| Compound | Space group | System | Functional | Cell volume per atom [Å3/atom] | measured |
|---|---|---|---|---|---|
| Os2PO5 | #141 | - | GGA-PBEsol | 11.6 | - |
| Pd3AuY2 | #99 | - | r²SCAN | 19.5 | - |
| Ba2HfSe4 | I4/mmm | - | HSE | 31.0 | - |
| In2PdNi | #25 | -1% biaxial strain in the (001) plane | HSE | 16.2 | - |
| Nb10Mo | C2/m | at 4 GPa | GFN1-xTB (tight binding) | 18.1 | - |
| V2Ni3Zn | P4/mmm | - | PET-OMat-S (machine-learned potential) | 11.9 | - |
| Pd2CoTi2Si4 | #164 | +1.6% uniaxial strain along [11-20] | PET-OMAD-S (machine-learned potential) | 15.4 | - |
| NbTe | P63/mmc | - | WC | 23.0 | - |
| HgCu2GeSe2Te2 | #38 | - | PET-MAD-S 1.6 (machine-learned potential) | 26.0 | - |
| CuLi3I4 | #38 | - | r²SCAN | 31.2 | - |
| AgCuO2 | P21/c | - | GGA-PBEsol | 11.4 | volume 11.88 Å³/atom (diffraction) |
| YAlCO | R-3m | - | SCAN+rVV10 | 13.3 | - |
| Cu5AuAg2 | #38 | - | r²SCAN | 13.7 | - |
| Ge3Te4 | #166 | at 1 GPa | r2SCAN+rVV10 | 26.8 | - |
| Zn3Pd5 | #65 | +1.5% biaxial strain in the (010) plane | PET-MAD-S 1.6 (machine-learned potential) | 14.4 | - |
| ReKF6 | #225 | +3% uniaxial strain along [110] | r²SCAN | 23.0 | - |